Calculated properties

DFT-r2SCAN predicts that MgTiNiIr (F-43m) has a volume of 14.1 Å³/atom.

DFT-r2SCAN predicts that Zr$_{2}$PaCa$_{3}$P$_{6}$ (C2/m, monoclinic) has a volume of 22.0 Å³/atom.

DFT-r2SCAN gives ordered Hf$_{0.25}$Ti$_{0.75}$Si (Pm, monoclinic) a volume of 15.3 Å³/atom.

DFT-r2SCAN gives Zn$_{6}$FeMn (P4/mmm, tetragonal) a volume of 13.4 Å³/atom.

r2SCAN+rVV10 predicts that Hg$_{2}$AsF$_{6}$ (C2/m, monoclinic) has a volume of 15.8 Å³/atom.

r2SCAN+rVV10 predicts that Cu2SbSe3 (C2/m) has a volume of 22.9 Å³/atom.

DFT-r2SCAN gives Sn$_{4}$Pd$_{2}$Co (R$\bar{3}$m, rhombohedral) a volume of 20.3 Å³/atom.

r2SCAN+rVV10 predicts that C9H9NO2 (P-1) has a volume of 8.7 Å³/atom. Measurements on it find a volume of 9.20 Å³/atom (150 K, diffraction).

r2SCAN+U predicts that NpTlO$_{3}$ (P4/mbm, tetragonal) has a volume of 16.4 Å³/atom.

DFT-r2SCAN predicts that ScNiAl (Pnma) has a volume of 15.8 Å³/atom.

r2SCAN+rVV10 gives UAuFrSe$_{3}$ (Cmcm, orthorhombic) a volume of 30.4 Å³/atom.

r2SCAN+U predicts that GeVO$_{4}$ (I4$_{1}$md, tetragonal) has a volume of 9.6 Å³/atom.

r2SCAN+U predicts that Mn$_{6}$O$_{7}$F$_{5}$ (C2, monoclinic) has a volume of 10.7 Å³/atom.

DFT-r2SCAN gives GaPd$_{3}$La$_{2}$ (Fmmm, orthorhombic) a volume of 22.7 Å³/atom.

r2SCAN+rVV10 gives C$_{14}$H$_{12}$MnNO$_{3}$ (P$\bar{1}$, triclinic) a volume of 9.8 Å³/atom.

r2SCAN+U predicts that PbVF6 (P-1) has a volume of 15.1 Å³/atom.